compound & space group & case & expt. & theory & remark & computed smallest direct gap [eV] \\
\hline
fluorite CaF2 & - & - & smallest direct gap 12.1 eV (far-UV reflectance) & HSE06 & - & 9.616 \\
monoclinic CsClF2(010) slab & C2/m & 12.1 Å film & - & HSE06 & - & 5.452 \\
monoclinic Bi2Te2Se(010) slab & P2_1/m & 8.7 Å film & bulk Bi2Te2Se (R-3m): band gap 0.29 eV (maximum of Bi2Te3-Bi2Se3 alloy series, near this composition) & TM & doubtful: the cells may differ in a second way, such as a distortion that only some of them made, so their differences needn't come from the stated change & 0.847 \\
orthorhombic PdCs2S2(100) slab & Cmc2_1 & 3.7 Å film & - & HSE06 & - & 1.692 \\
tetragonal PtFr2H2 & I4/mmm & - & - & HISS & - & 2.233 \\
tetragonal MgBa2S2I2(100) slab & I4/mmm & 7.4 Å film & - & WC & - & 2.186 \\
hexagonal Cd3S2Se(10-10) slab & P6_3mc & 10.9 Å film & - & HSE12s & - & 2.205 \\
monoclinic Al2Ge2O7(010) slab & P2_1/c & 4.8 Å film & - & HSE06 & - & 4.899 \\
CsLiPbSe2 & - & (001) film, about 10 Å thick (on the ordered crystal's own axes) & - & LDA & - & 1.530 \\
triclinic PdSe6I2 & P-1 & sheet, 1 layer & - & EV93 & - & 1.439 \\
orthorhombic CdPb3S4(100) slab & Imm2 & 8.1 Å film & - & HSE06 & - & 2.310 \\
KLuO2 & R-3m & (11-20) surface, 6.7 Å film & - & HSE06 & - & 3.443 \\